We ran r²SCAN+rVV10 on TaSi4CGe4 (space group Imm2) and found that its density of states within about 0.2 eV of the Fermi level is 0.381 states/eV per atom.

When Ba1 S1 (space group P6₃/mmc, No. 194) (starting prototype: wurtzite) is calculated with LDA, the energy relative to the rocksalt structure is 151.8 meV/atom.

When As1 Cl1 Ti1 (space group P3m1, No. 156) ((0001) plane strained biaxially by +3%, remaining dimensions unchanged) is calculated with PBE+D3(BJ), the energy relative to the unstrained cell is 11.66 meV/atom and the mean in-plane stress, positive in tension is 3.423 GPa.

When Sb2 Si1 Sr1 (space group P3m1, No. 156) is calculated with PBEsol, the density of states within about 0.2 eV of the Fermi level is 0.888 states/eV per atom and the mean Fermi velocity is 2.646 10⁵ m/s.

When CuAu-ordered GaInP2 (space group P-4m2) (at 1.5 GPa) is calculated with r2SCAN, the lattice constant a is 3.977 Å, the lattice constant c is 5.685 Å, the density is 4.553 g/cm³, the mean distance to the nearest neighbour is 2.410 Å and the mean distance from the In site to its 4 nearest neighbours is 2.517 Å.

When Ta2VOs (space group Fm-3m) is calculated with PBEsol, the density of states within about 0.2 eV of the Fermi level is 0.599 states/eV per atom and the mean Fermi velocity is 4.716 10⁵ m/s.

When Nb1 O5 Ta1 (space group P2₁/m, No. 11) (under uniaxial strain of -3.6% in the [010] direction, other dimensions fixed) is calculated with PBEsol (remark: doubtful), the energy relative to the unstrained cell is 20.88 meV/atom.

When Hg3Zn5Te8 (space group P3m1) is calculated with Stillinger-Weber (force field), the elastic constant C44 is 14.66 GPa.

We ran TPSS on C2 Nb1 Ta1 (space group P4/mmm, No. 123) and found that its density of states within about 0.2 eV of the Fermi level is 0.333 states/eV per atom.

We ran r2SCAN on La1 Mn4 O12 Y3 (space group P4̄2m, No. 111) and found that its net moment is 0.80 μB per atom.

When Ge2 La1 O6 Rb1 (space group P4/mmm, No. 123) is calculated with MACE-MPA-0 (machine-learned potential), the energy of formation is -2.20 eV per atom.

When Hg2 La1 (space group P6/mmm, No. 191) is calculated with PBE, the density of states within about 0.2 eV of the Fermi level is 0.763 states/eV per atom and the mean Fermi velocity is 5.201 10⁵ m/s.

When Cd2 H2 O5 Si1 (space group Imm2, No. 44) is calculated with PBEsol, the energy of formation is -1.61 eV per atom.

We ran PBE on Ge2 Ni1 Pt1 (space group Pmc2₁, No. 26) ((001) in-plane biaxial strain of +2.4%) (remark: doubtful) and found that its energy relative to the unstrained cell is 9.070 meV/atom.

When Co1 Ni2 Pt1 Si4 (space group Pm, No. 6) ((010) in-plane biaxial strain of -1%) is calculated with PBE, the volume is 12.8 Å³ per atom.

We ran BLYP on La3 O6 Y1 (space group Pm, No. 6) ((001) in-plane biaxial strain of -1%) and found that its volume is 16.7 Å³ per atom.

We ran HSE06@PBE on LiInO2 (space group I41/amd) (+1.2% biaxial strain in the (001) plane) and found that its calculated band gap is 3.34 eV. Measurements on LiInO2 (I41/amd) find an optical gap of 4.0 eV (from a Tauc plot, at an unstated temperature, by diffuse reflectance, on a powder).

We ran PBE+U on GdRe6Sn6 (space group P6/mmm) and found that its largest spin moment on one atom is 6.920 μB.

We ran rVV10 on Br2 Mn1 (space group C2/m, No. 12) (in the MnCl₂ lattice) and found that its mean distance to the nearest neighbour is 2.623 Å and its mean distance from the Br site to its 3 nearest neighbours is 2.626 Å.

When Mo3 S5 Se3 Ti1 (space group P3m1, No. 156) (in the Hf₃TiS₅Se₃ lattice) is calculated with optB88-vdW, the density of states within about 0.4 eV of the Fermi level is 0.907 states/eV per atom.

When Al1 Ga2 O6 Sc1 (space group Cm, No. 8) is calculated with MACE-MPA-0 (machine-learned potential), the shear modulus (Hill average) is 72.50 GPa, the Young's modulus (Hill average) is 187.8 GPa, the Poisson's ratio (Hill average) is 0.295, the longitudinal speed of sound in a polycrystal is 7.370 km/s, the transverse speed of sound in a polycrystal is 3.974 km/s and the elastic Debye temperature is 591.8 K.

When α-Cr₂O₃ (uniaxial strain ∥ [112̄0]: +2.25%) is calculated with PBEsol, the mean transverse strain is -0.727 %.

We ran PBE on N2 Si1 Zn1 (space group P3m1, No. 156) ((112̄0) in-plane biaxial strain of +3%) and found that its energy relative to the unstrained cell is 19.59 meV/atom and its mean in-plane stress, positive in tension is 9.316 GPa.

When Ge1 Sb2 Se2 Te2 (space group R3m, No. 160) is calculated with LDA, the volume is 27.1 Å³ per atom.